Calculated properties

compound; symmetry; case; expt.; functional; remark; result
NbCu2; I4/mmm; -; -; rMS-RPBEl; doubtful; average electron speed at the Fermi level 5.154 10⁵ m/s
beta-Sn; -; -0.8% biaxial strain in the (100) plane; unstrained Sn (I41/amd): volume 27.05 Å³/atom (diffraction); LAK; -; volume 29.7 A^3/atom
Ir4Sc3Ti; No. 123; -; -; r²SCAN; -; "a 3.094 Å; c 13.55 Å; density 12.18 g/cm^3; mean nearest-neighbor separation 2.724 Å"
Mg3S2Te; No. 36; -; -; r²SCAN; -; "average κL at room temperature 8.789 W/m·K; average lattice thermal conductivity of the isotopically pure crystal at room temperature 9.113 W/m·K"